Simulation summary

- Cd3S3Se2Zn2 (space group Imm2), (100) surface, film thickness 6.0 Å: HISS electron affinity 3.60 eV
- CdSe2Te2Zn3 (space group Cm), (010) surface, film thickness 4.2 Å: DFT-r2SCAN electron affinity 3.05 eV
- AtCaHO (space group C2/m), (010) surface, film thickness 8.3 Å: DFT-r2SCAN electron affinity 1.93 eV
- S3Sc2 (space group Fddd), (001) surface, film thickness 16.4 Å: r²SCAN+D3(BJ) electron affinity 4.23 eV
- GeS (space group P6_3mc), nanosheet, N = 3 layers: HISS (remark: doubtful) electron affinity 6.29 eV [lab value: GeS (Pnma): electron affinity 4.11 eV (photoemission ionisation energy minus band gap)]
- OSZn2 (space group I-42d), (110) surface, film thickness 8.7 Å: HSE12 electron affinity 3.59 eV
- SnGe4Si (space group Cm), (010) surface, 4.1 Å film, hydrogen-capped: HSE12s electron affinity 2.69 eV
- F2Fe, (001)-cut slab, thickness of about 10 Å, with substitution of the outermost F by Br: DFT-r2SCAN electron affinity 4.49 eV
- GeSY (space group P4/nmm), (101) surface, film thickness 6.9 Å: DFT-HSE06 electron affinity 4.00 eV
- Hg2MgTe3 (space group Cc), (010) surface, film thickness 20.6 Å: HISS electron affinity 4.12 eV
- Al2S2Se (space group C2/m), nanosheet, 1L nanosheet: MGGAC (remark: doubtful) electron affinity 3.04 eV
- CdMg2O4Zn (space group I-42m), (100) surface, film thickness 4.7 Å: DFT-HSE06 electron affinity 5.70 eV
- AlIn4P2Sb3 (space group Imm2), (010) surface, film thickness 8.8 Å: WC electron affinity 4.01 eV
- CdO (space group P63/m), (0001) surface, 5.6 Å film: DFT-PBEsol electron affinity 4.55 eV
- CsHgInCl6 (space group P312), (11-20) surface, 10.1 Å film: DFT-HSE06 electron affinity 4.02 eV
- AlAsGaSb (space group Pmm2), (100) surface, film thickness 14.6 Å: HISS electron affinity 4.05 eV
- RbBeF3 (space group P212121), (001) surface, 12.5 Å film: DFT (LDA) electron affinity 1.12 eV
- scheelite-type O4RbRe, (001) surface, film thickness 9.7 Å: DFT-HSE06 electron affinity 2.69 eV
- Li2CaI4 (space group C2/m), (110) surface, 17.3 Å film: TASK electron affinity 1.55 eV
- Ag2SrTe2 (space group I4/mmm), (100) surface, film thickness 8.4 Å: DFT-r2SCAN electron affinity 3.36 eV
- F4MnZn (space group P2_1/c), (010) surface, film thickness 9.6 Å: SOGGA (remark: not the ground state) electron affinity 4.48 eV
- AlInPSb (space group Cc), (010) surface, film thickness 8.5 Å: DFT-HSE06 electron affinity 3.77 eV
- CdSe3Te2Zn4 (space group Imm2), (010) surface, film thickness 6.3 Å: DFT-r2SCAN electron affinity 3.63 eV
- AlCl6Sc (space group R3), nanosheet, N = 2 layers: DFT-HSE06 electron affinity 3.59 eV
- double perovskite La2NiO6Ru, (010) surface, film thickness 5.6 Å: DFT-HSE06 (remark: doubtful: the run may have ended in a false, metastable or unconverged electronic or spin state) electron affinity 3.19 eV
- AlInSe3, nanosheet: HSEsol (remark: doubtful) electron affinity 5.01 eV
- Al2As2BP (space group P3m1), (11-20) surface, film thickness 9.4 Å: DFT (LDA) electron affinity 4.63 eV
- In2Ga3P4As (space group Imm2), (100) surface, 4.0 Å film: HISS electron affinity 3.52 eV
- IrInO4 (space group P21/c), (001) surface, 7.8 Å film: r²SCAN+SOC electron affinity 5.78 eV
- FIrS (space group P3m1), nanosheet, N = 2 layers: r²SCAN+D3(BJ) (remark: doubtful) electron affinity 3.84 eV
- Cd5S2Se3 (space group I-4m2), (100) surface, film thickness 6.3 Å: DFT-HSE06 electron affinity 3.82 eV
- CaMnF6 (space group C2/m), (010) surface, 8.6 Å film: DFT-r2SCAN electron affinity 6.26 eV